Simulation summary

CdZnSi2P4 in I-4 by r2SCAN+D3(BJ) → calculated band gap 1.69 eV
IrCdRbBr6 in P312 by DFT (PBEsol) → mean electronic relative permittivity 3.724, long-wavelength refractive index (mean over directions) 1.930
Na2RbBN2 in I4/mmm by DFT (PBEsol) → elastic Debye temperature 308.2 K
stannite-type SnZnCu2Se4, +1% (110) biaxial strain by DFT (r2SCAN) → lattice constant a 5.696 Å, lattice constant c 11.53 Å, density 5.566 g/cm³, mean distance to the nearest neighbour 2.447 Å, shortest distance from Zn to its first shell of neighbours 2.477 Å, longest distance from Zn to its first shell of neighbours 2.489 Å; vs expt.: unstrained SnZnCu2Se4 (stannite, I-42m): a = 5.688, c = 11.341 Å (300 K), density 5.67 g/cm³ (298 K)
Ba2SrTeS2 in Cm by DFT (PBEsol) (remark: doubtful: two programs disagree under PBEsol) → mean electron effective mass 0.39 m_e
LuLaSe3 in Pnma by optB88-vdW → calculated band gap 1.77 eV
beta1-AlCu3 by PET-OMAD-S (machine-learned potential) → bulk modulus 133 GPa
L12 AgPt3 in Pm-3m, +1.6% (001) biaxial strain by DFT (LDA) → density of states within about 0.2 eV of the Fermi level 0.891 states/eV per atom, mean Fermi velocity 4.352 10⁵ m/s, energy relative to the unstrained cell 3.951 meV/atom, mean in-plane stress, positive in tension 2.471 GPa
KSnF3 in P21/m by DFT (PBEsol) (remark: doubtful) → mean electron effective mass 0.81 m_e
Bi2Hg3I2 in P-1 by rVV10 (remark: doubtful: it relaxed to a cell whose proportions differ from the given one's by over 8%) → lowest optical phonon at the zone centre (negative if imaginary) 11.19 cm⁻¹
Ba3As5PN8O6 in P1 by hybrid DFT (HSE06) → highest zone-centre vibration of the computed cell 1115 cm⁻¹, energy of mixing from Ba3P6N8O6 and Ba3As6N8O6 in the P-3 structure 0.030 meV/atom
SnPt2Ti2Si in P-4m2 by PET-OMAD-S (machine-learned potential) → formation energy -0.90 eV/atom
WSTe in C2/m by SevenNet-l3i5 (machine-learned potential) (remark: doubtful: it includes the strain energy of another functional's geometry) → formation energy -0.28 eV/atom
AlIn4CuSe8 in P-42m by DFT (LDA) → formation energy -0.54 eV/atom
Au3PtMg4Sb4 in P-43m by DFT (PBEsol) (remark: doubtful) → density of states within about 0.4 eV of the Fermi level 0.176 states/eV per atom
PbNaCl3 in Pm by TASK (remark: doubtful) → hole mass (harmonic mean over directions) 1.778 m_e
CoInSi in P21/m, +3% biaxial strain in the (010) plane by HISS → lowest optical phonon at the zone centre (negative if imaginary) 109.6 cm⁻¹
AuCs5O2Te in P4/mmm by optB88-vdW (remark: doubtful) → mean electron effective mass 0.60 m_e
Al4N3P in P-43m, +0.75% (001) biaxial strain by DFT (LDA) → energy relative to the unstrained cell 0.855 meV/atom, mean in-plane stress, positive in tension 1.594 GPa
Ga2Ti6C in P4/mmm by PET-MAD-S 1.6 (machine-learned potential) → formation energy -0.56 eV/atom
Mo2WTaAs4 in Amm2 by HSEsol+SOC → density of states within about 0.2 eV of the Fermi level 0.274 states/eV per atom
Tl4CdP4S in R3m, under 1 GPa by DFT (r2SCAN) → lowest optical phonon at the zone centre (negative if imaginary) 24.91 cm⁻¹
ZnTa in P4/mmm by DFT (r2SCAN) → phonon-limited resistivity at 300 K 10.8 μΩ cm
Ti3Au in P4/mmm, +2% biaxial strain in the (001) plane by DFT (PBEsol) → volume 16.5 Å³/atom; vs expt.: unstrained Ti3Au (Pm-3m): volume 17.83 Å³/atom (diffraction)
CaBaGe2O6 in Fm-3m by MACE-MPA-0 (machine-learned potential) → formation energy -2.23 eV/atom
AlB2-type TiB2, +2.4% biaxial strain in (10-10), no Poisson relaxation by PET-MAD-S 1.6 (machine-learned potential) → energy relative to the unstrained cell 15.25 meV/atom, mean in-plane stress, positive in tension 11.56 GPa
CdI2-type VI2, uniaxial strain ε = -3% along [1-100] by rVV10 (remark: without LO-TO splitting) → highest zone-center phonon frequency 195 cm-1
Ga2GeO5 in Cmcm by hybrid DFT (HSE06) → formation energy -1.81 eV/atom
MgCdSe2 in Cm by SCAN (remark: doubtful: it includes the strain energy of another functional's geometry) → formation energy -1.07 eV/atom
BiCdSrF in P4/nmm, uniaxial strain ε = +1% along [110] by PET-OMat-S (machine-learned potential) (remark: without LO-TO splitting) → highest zone-center phonon frequency 213 cm-1
Al2Ga3ScN6 in P-4m2 by PET-OMAD-S (machine-learned potential) → shear modulus (Hill average) 78.71 GPa, Young's modulus (Hill average) 205.7 GPa, elastic constant C11 331.3 GPa, elastic constant C12 63.01 GPa, elastic constant C13 140.4 GPa, elastic constant C33 248.1 GPa
AlCuSe2 in Pm, under 0.5 GPa by HSE06+D3(BJ) → calculated band gap 2.04 eV; vs expt.: AlCuSe2 (chalcopyrite, I-42d) at ambient pressure: band gap 2.71 eV